DFT results

With HSE12s, we obtain for a neutral Te vacancy (site 1 of 2) in Sc6Ge2PTe3 (C2/m) (36-atom cell) an electronic density of states near the Fermi level (within about 0.4 eV) of 0.276 states/eV per atom. With PBEsol, we obtain for CoNiCu2 (P2/m) an electronic density of states near the Fermi level (within about 0.4 eV) of 1.007 states/eV per atom, a spin polarisation near the Fermi level of -57.89 %, a shear modulus (VRH average) of 82.83 GPa, a modulus of elasticity (Hill average) of 218.1 GPa, a maximum spin magnetic moment on a single atom of 1.547 μ_B and a polycrystalline Poisson's ratio ν (Hill average) of 0.317. Calculations on Nb5W (C2/m) with WC yield an electronic density of states near the Fermi level (within about 0.4 eV) of 1.182 states/eV per atom. Calculations on L10 CoPt with r2SCAN yield an electronic density of states near the Fermi level (within about 0.4 eV) of 0.831 states/eV per atom, a spin polarisation near the Fermi level of -64.24 % and a maximum spin magnetic moment on a single atom of 2.170 μ_B. Measurements on it find an ordered moment of 1.7 μB (for Co, on a powder).